Calculated properties

According to r2SCAN+U+rVV10, Cs2RbVBr6 (Fm-3m) has a field gradient's asymmetry (V) of 0.00, a quadrupole coupling size (V) of 9.19 MHz, a highest NQR line (V) of 1.97 MHz, a field gradient Vzz (Br) of 18.1 ×10²¹ V/m², a field gradient's asymmetry (Br) of 0.20 and a quadrupole coupling size (Br) of 135 MHz.

At the DFT-HSE06 level, Mn$_{2}$HgKCl$_{8}$ (P$\bar{1}$, no. 2) shows a calculated band gap of 0.00 eV.

At the r2SCAN+rVV10 level, Y$_{6}$Ge$_{2}$SiTe$_{3}$ (C2/m, no. 12) shows a mean Bader charge (Y) of 1.73 e, a mean Bader charge (Ge) of -2.08 e, a mean Bader charge (Si) of -2.10 e and a mean Bader charge (Te) of -1.39 e.

At the DFT-r2SCAN level, ZrMnCu$_{2}$S$_{4}$ (I$\bar{4}$2m, no. 121) shows an electron mass (in the ab plane) of 2.2 m_e and an electron mass (along c) of 1.5 m_e.

According to DFT-r2SCAN, Ba$_{3}$SbO$_{6}$ (P2$_{1}$/c, no. 14) has a states at Fermi level with spin-orbit coupling of 0.34 per eV per atom.

According to r2SCAN+rVV10, urea (CH4ON2) (P-421m) has a formation energy of -0.57 eV/atom. When it is measured, the formation enthalpy is -333.4 kJ/mol, or -0.4319 eV/atom (298.15 K, oxygen-bomb combustion calorimetry).

At the DFT-r2SCAN level, AlOs$_{2}$Sc$_{3}$ (P4/mmm, no. 123) shows a states at the Fermi level of 0.45 per eV per atom.

At the DFT-r2SCAN level, Al$_{20}$Cr$_{2}$U (Fd$\bar{3}$m, no. 227) shows an electrons per atom (filled shells, Al 3p) of 2.1 and a band centre from the Fermi level (filled shells, Al 3p) of -4.35 eV.